{"compound": "PbSnCl4", "space_group": "R-3m", "method": "MACE-MPA-0 (machine-learned potential)", "E_form [eV per atom]": -1.19}
{"compound": "ordered Zr0.5Ti0.5WSi2", "space_group": "Pm", "system": "-1.5% biaxial strain parallel to (001)", "method": "WC", "D(E) averaged from about 0.2 eV below to about 0.2 eV above EF [states/eV per atom]": 0.693}
{"compound": "B2 MnPd", "space_group": "Pm-3m", "method": "PBE", "net magnetization [μ_B/atom]": 0.00}
{"compound": "B2NP", "space_group": "R3m", "system": "+2.4% uniaxial strain along [0001]", "method": "GFN1-xTB (tight binding)", "remark": "without LO-TO splitting", "highest optical phonon frequency at Γ [1/cm]": 915}
{"compound": "ordered Si0.5Ge0.125Sn0.375", "space_group": "Cm", "system": "under uniaxial strain of -2% in the [100] direction", "method": "vdW-DF-cx", "D(E) averaged from about 0.2 eV below to about 0.2 eV above EF [states/eV per atom]": 0.033}
{"compound": "CsNiCl3 (cesium nickel chloride)", "space_group": "P6_3/mmc", "system": "under uniaxial strain of -1.2% in the [0001] direction", "method": "PBEsol+U", "V/N [A^3/atom]": 25.5, "lab value": "unstrained CsNiCl3 (P63/mmc): volume = 25.93 Å³/atom (100 K, diffraction)"}
{"compound": "ordered Sr0.5Ca0.5ZrO3", "space_group": "I-42m", "system": "under uniaxial strain of +2% in the [001] direction", "method": "PBEsol", "strain energy Es [meV/atom]": 4.973, "longitudinal stress in uniaxial tension (+) or compression (−) [GPa]": 5.969}
{"compound": "ordered AlTa0.5Nb0.5O4", "space_group": "C2/m", "method": "PBE", "mass per unit volume [g/cm3]": 5.952, "mean NN distance [Å]": 1.959, "cell length a [Å]": 9.210, "lattice constant b [Å]": 6.000, "lattice parameter c [Å]": 4.604, "angle β between the conventional lattice vectors a and c [°]": 91.33}
{"compound": "titanium iron phosphide Ti3Fe5P4", "space_group": "Pm", "method": "PBE", "cell length a [Å]": 5.925, "lattice constant b [Å]": 3.579, "lattice parameter c [Å]": 6.701, "angle β between the conventional lattice vectors a and c [°]": 90.80}
{"compound": "ZnS (zinc sulfide)", "space_group": "P3m1", "system": "under uniaxial strain of -3.6% in the [0001] direction", "method": "SevenNet-0 (machine-learned potential)", "strain energy Es [meV/atom]": 8.478, "longitudinal stress in uniaxial tension (+) or compression (−) [GPa]": -3.630}
{"compound": "rock-salt NbC", "space_group": "Fm-3m", "method": "LDA", "D(E) averaged from about 0.2 eV below to about 0.2 eV above EF [states/eV per atom]": 0.352, "Fermi velocity averaged over the Fermi surface [10⁵ m/s]": 8.319}
{"compound": "B2 MnRh", "method": "PBE", "V/N [A^3/atom]": 13.9, "lab value": "volume = 14.20 Å³/atom (diffraction)"}
{"compound": "cesium barium iron oxide CsBaFeO3", "space_group": "Cmce", "method": "r2SCAN", "largest atomic spin magnetic moment [Bohr magnetons]": 3.850}
{"compound": "scandium manganese antimonide ScMn2Sb2", "space_group": "P-3m1", "method": "PBE", "D(E) averaged from about 0.2 eV below to about 0.2 eV above EF [states/eV per atom]": 0.769, "largest atomic spin magnetic moment [Bohr magnetons]": 3.368}
{"compound": "Cu2O", "space_group": "Pn-3m", "system": "+6.75% shear strain between [001] and [110]", "method": "revPBE", "remark": "without LO-TO splitting", "highest optical phonon frequency at Γ [1/cm]": 599, "lab value": "unstrained Cu2O (cuprite, Pn-3m): highest zone-centre phonon = 605 cm⁻¹ (single crystal, infrared reflectance with Kramers-Kronig transformation)"}
{"compound": "AlBN2", "space_group": "P-4m2", "system": "+2% (110) biaxial strain, out-of-plane dimension fixed", "method": "PBE", "orientationally averaged effective hole mass (harmonic average) [m_0]": 0.677, "strain energy Es [meV/atom]": 11.77, "average in-plane normal stress (+ tensile, − compressive) [GPa]": 11.29}
{"compound": "CaCd2As2", "space_group": "P-3m1", "system": "on the lattice of CaCd2P2", "method": "PBEsol", "elastic stiffness c33 [GPa]": 113.8, "elastic stiffness c44 [GPa]": 36.15, "isotropic Poisson ratio (VRH)": 0.297, "vL (polycrystal) [km/s]": 4.515, "transverse sound velocity vt of the polycrystalline aggregate [km/s]": 2.426, "Debye temperature from elastic constants [K]": 289.4}
{"compound": "CoCu2", "space_group": "Fm-3m", "method": "EAM (force field)", "elastic stiffness c11 [GPa]": 109.6, "elastic stiffness c12 [GPa]": 121.8, "elastic stiffness c44 [GPa]": -26.60}
{"compound": "rutile GeO2", "space_group": "P42/mnm", "system": "at 5 GPa", "method": "PBEsol", "bulk modulus K [GPa]": 257, "lab value": "GeO2 (rutile, P42/mnm) at ambient pressure: bulk modulus = 258 GPa (K' assumed 7)"}
{"compound": "AuCl", "system": "sheet, +0.5% biaxial strain in its plane", "method": "HSE06", "calculated smallest valence-to-conduction band gap at the same k-point [eV]": 3.470}
{"compound": "Ta2MoC3", "space_group": "P-3m1", "method": "PET-OMat-S (machine-learned potential)", "V/N [A^3/atom]": 11.0}
{"compound": "copper thallium selenide Cu2TlSe2", "space_group": "I4/mmm", "system": "+2.4% (100) biaxial strain, out-of-plane dimension fixed", "method": "LDA (VWN)", "calculated energy gap [eV]": 0.00}
{"compound": "TaSiC2", "space_group": "P3m1", "method": "PET-MAD-S 1.6 (machine-learned potential)", "frequency of the lowest Γ-point optical mode (negative values denote imaginary frequencies) [1/cm]": 84.19}
{"compound": "Ta2O5 (tantalum pentoxide)", "space_group": "Pmmn", "method": "SevenNet-0 (machine-learned potential)", "total energy with respect to the I4/mmm structure [meV/atom]": -104.4}
{"compound": "molybdenum rhenium sulfide MoReS4", "system": "2D slab", "method": "PBEsol", "cell length a [Å]": 3.082, "lattice constant b [Å]": 5.460, "mean NN distance [Å]": 2.377, "distance between the outermost atomic planes [Å]": 3.291}
{"compound": "Mo2As2O", "space_group": "R-3m", "system": "under uniaxial strain of +1.5% in the [0001] direction", "method": "LAK", "D(E) averaged from about 0.2 eV below to about 0.2 eV above EF [states/eV per atom]": 0.735, "strain energy Es [meV/atom]": 2.182, "longitudinal stress in uniaxial tension (+) or compression (−) [GPa]": 2.086}
{"compound": "NiPS3 (nickel phosphorus trisulfide)", "space_group": "C2/m", "system": "under uniaxial strain of -1% in the [100] direction", "method": "PBE+D3(BJ)", "cell length a [Å]": 5.691, "lattice constant b [Å]": 9.987, "lattice parameter c [Å]": 6.445, "mass per unit volume [g/cm3]": 3.519, "mean NN distance [Å]": 2.108, "min. S–1NN distance [Å]": 2.036, "lab value": "NiPS3 (monoclinic layered, C2/m): a = 5.816, b = 10.074, c = 6.621 Å (single crystal, 293 K, single-crystal XRD, on the paper's own axes)"}
{"compound": "Hf3ZrO8", "space_group": "Pmm2", "system": "-0.8% biaxial strain in the (001) plane", "method": "PBEsol", "calculated smallest valence-to-conduction band gap at the same k-point [eV]": 4.426}
{"compound": "pyrite-type palladium disulfide", "space_group": "Pa-3", "method": "LDA", "D(E) averaged from about 0.4 eV below to about 0.4 eV above EF [states/eV per atom]": 0.549, "total energy with respect to the Pbca structure [meV/atom]": 15.07}
{"compound": "ordered Na0.5Li0.5Si", "space_group": "Imm2", "method": "PBE", "V/N [A^3/atom]": 26.5}
{"compound": "β-silicon nitride", "system": "relaxed from P63", "method": "vdW-DF-C09", "total energy with respect to the I-43d structure [meV/atom]": -53.65}
{"compound": "Zr2Si4CGe5", "space_group": "P3m1", "method": "PET-OMat-S (machine-learned potential)", "remark": "without LO-TO splitting", "highest optical phonon frequency at Γ [1/cm]": 558}